First-principles data

With PBEsol, we obtain for Cs2NiRhS4 in P2/c (2 + 2 superlattice) a net magnetic moment of 0.12 μB per atom.

Calculations on PdHf4 in I4/mmm, #139 with OFR2 (remark: doubtful: it includes the strain energy of another functional's geometry) yield a formation energy of -0.26 eV per atom.

Calculations on Cd4SeTe3 in R3m, #160 with HSE06 yield a calculated band gap of 1.25 eV.

Calculations on a two-dimensional (2D) nanosheet of Sc2Se3 (two monolayers stacked with a 180° twist, selenium above deeper-lying selenium) with mTASK yield an electron affinity of 4.29 eV.

With PBEsol, we obtain for CoLaSiP in P4/nmm, #129 a density of states within about 0.4 eV of the Fermi level of 0.566 states/eV per atom, a spin polarisation near the Fermi level of 11.86 % and a largest spin moment on one atom of 0.374 μB.

Calculations on NbSe2H in R3m with SevenNet-0+D3(BJ) (machine-learned potential) yield a bulk modulus of 75 GPa.

With BEEF-vdW, we obtain for SrGeO3 in Pm-3m, #221 a volume of 11.6 Å³ per atom. In experiments on SrGeO3 (C2/c), the volume is 15.91 Å³/atom (293 K, diffraction).

With LDA, we obtain for a two-dimensional (2D) nanosheet of Bi2Pb2S5 an electron affinity of 5.53 eV.

With MVS, we obtain for CdInSbSe in R3m a hole mass (harmonic mean over directions) of 0.210 m_e.

Calculations on SnCo2Mn in P4/mmm, #123 with r2SCAN yield a formation energy of -0.07 eV per atom. Experimentally, SnCo2Mn (Fm-3m) has a formation enthalpy of -62.5 kJ/mol (give or take 0.029, at 298 K, by direct synthesis calorimetry).

With RPA@PBEsol, we obtain for FeVMnSi in F-43m, #216 (1:1 superlattice) (remark: not the ground state; doubtful: it includes the strain energy of another functional's geometry) a formation energy of -0.23 eV per atom.

Calculations on Ni4Ir in I4/m, #87 with r2SCAN yield a density of states within about 0.4 eV of the Fermi level of 1.163 states/eV per atom, a spin polarisation near the Fermi level of -41.77 % and a largest spin moment on one atom of 0.792 μB.

With RPA@r2SCAN, we obtain for Ni2ZrSi2 in I4/mmm, #139 a formation energy of -0.75 eV per atom.

Calculations on Pd2Ru2YGd in Imm2, #44 (1:1 superlattice) with r2SCAN yield a density of states within about 0.4 eV of the Fermi level of 0.646 states/eV per atom, a spin polarisation near the Fermi level of 3.68 % and a largest spin moment on one atom of 6.861 μB.

With PET-OMat-S (machine-learned potential), we obtain for YHf2N3 in P-3m1 an elastic constant C44 of 165.9 GPa, a Poisson's ratio (Hill average) of 0.227, a longitudinal speed of sound in a polycrystal of 6.208 km/s, a transverse speed of sound in a polycrystal of 3.689 km/s and an elastic Debye temperature of 524.2 K.

Calculations on Pd8Co2PtFe in Pm, #6 with r2SCAN yield a net magnetic moment of 0.85 μB per atom.

With r2SCAN, we obtain for CuV5 in P4/mmm, #123 a lattice constant a of 3.008 Å, a lattice constant c of 8.637 Å, a density of 6.764 g/cm³, a mean distance to the nearest neighbour of 2.548 Å and a mean distance from V to its 14 nearest neighbours of 2.737 Å.

Calculations on ZrHfO4 in P2_1, #4 (4:4 superlattice) with r2SCAN (remark: doubtful) yield a hole mass (harmonic mean over directions) of 2.973 m_e.

Calculations on TiHfGe in P4/nbm, #125 (2:2 superlattice) with PET-OMat-S (machine-learned potential) yield a bulk modulus of 127 GPa.

With r2SCAN, we obtain for Ag2Y2Sr2SeSTe4 in Amm2, #38 a formation energy of -1.55 eV per atom.

Calculations on SrZrN2 in R-3m with HSE06 yield a formation energy of -1.44 eV per atom.

With PBEsol, we obtain for MgSnSe2 in P4/nmm (2 + 2 superlattice) a volume of 23.8 Å³ per atom.

Calculations on Ir4SiGe in Pmc21 (1 + 1 superlattice) with r2SCAN yield a density of 17.28 g/cm³, a mean distance to the nearest neighbour of 2.458 Å, a lattice constant a of 4.028 Å, a lattice constant b of 7.752 Å, a lattice constant c of 5.352 Å and a mean distance from Si to its 7 nearest neighbours of 2.481 Å.

Calculations on Cs2PtH2 in I4/mmm with vdW-DF2 yield a volume of 28.7 Å³ per atom.

Calculations on SnAg2AsP in P2/c, #13 (2:2 superlattice) with HSE06 yield a calculated band gap of 0.00 eV.

Calculations on CaSb2O4 in C2/m, #12 with PBEsol yield a density of 5.139 g/cm³, a mean distance to the nearest neighbour of 2.087 Å, a lattice constant a of 11.00 Å, a lattice constant b of 3.480 Å, a lattice constant c of 6.393 Å and a β of the conventional cell of 113.4 °.

Calculations on 4H-ZnS with SevenNet-0 (machine-learned potential) yield a volume of 20.3 Å³ per atom. Measurements on it find a volume of 19.81 Å³/atom (4-layer polytype, diffraction).

With r2SCAN, we obtain for VSc2PO8 in P2/c, #13 (2:2 superlattice) a hole mass (harmonic mean over directions) of 3.156 m_e.

With LDA, we obtain for FeB-type TiSi (remark: doubtful: it includes the strain energy of another functional's geometry) a formation energy of -0.84 eV per atom. In experiments on it, the formation enthalpy is -143 kJ/mol, or -0.741 eV/atom (mass spectrometry).

With PBEsol+D3(BJ), we obtain for B2SbP in Pmc21 (remark: doubtful: it includes the strain energy of another functional's geometry) a formation energy of 0.05 eV per atom.

Calculations on GeSeS in P2_1/c, #14 (2:2 superlattice) with HSE12s yield a calculated band gap of 2.76 eV.

With PBEsol, we obtain for RuFeV2 in Pmma, #51 (4:4 superlattice) a mean distance from Fe to its 8 nearest neighbours of 2.480 Å.